First-principles data

Calculations on Eu3Mg4Y (P4/mmm) with SevenNet-l3i5 (machine-learned potential) yield a single-crystal elastic constant C44 of 18.15 GPa and a νH of 0.346.

Experimentally, BaO (Fm-3m) has a C44 of 34 GPa (single crystal, single-crystal ultrasonics), a Poisson's ratio of 0.297 (isotropic average of measured elastic constants), a longitudinal speed of sound of 4.489 km/s (rock salt, 280 K, adiabatic, Hill average of single-crystal constants, ultrasonic pulse), a transverse speed of sound of 2.43 km/s (rock salt, 298 K, adiabatic, Hill average of single-crystal constants, ultrasonic pulse) and a Debye temperature of 297 K (rock salt, 296 K, from elastic constants, Hill average of single-crystal constants). Calculations on rock-salt BaO (Fm-3m) with DFT-PBEsol yield a single-crystal elastic constant C44 of 34.68 GPa, a νH of 0.288, a polycrystalline longitudinal elastic wave velocity vl of 4.613 km s⁻¹, a polycrystalline shear wave velocity of 2.516 km s⁻¹ and a θD from elastic constants of 303.1 K.

Calculations on Mg2Hg2STe3 (P3m1) with DFT-PBEsol yield a single-crystal elastic constant C44 of 10.08 GPa, a νH of 0.372, a polycrystalline longitudinal elastic wave velocity vl of 3.150 km s⁻¹, a polycrystalline shear wave velocity of 1.424 km s⁻¹ and a θD from elastic constants of 151.6 K.

Calculations on Sc3PtZn2 (P-3m1) with PET-OMat-S (machine-learned potential) yield a single-crystal elastic constant C44 of 33.32 GPa, a νH of 0.315, a polycrystalline longitudinal elastic wave velocity vl of 4.582 km s⁻¹, a polycrystalline shear wave velocity of 2.379 km s⁻¹ and a θD from elastic constants of 300.2 K.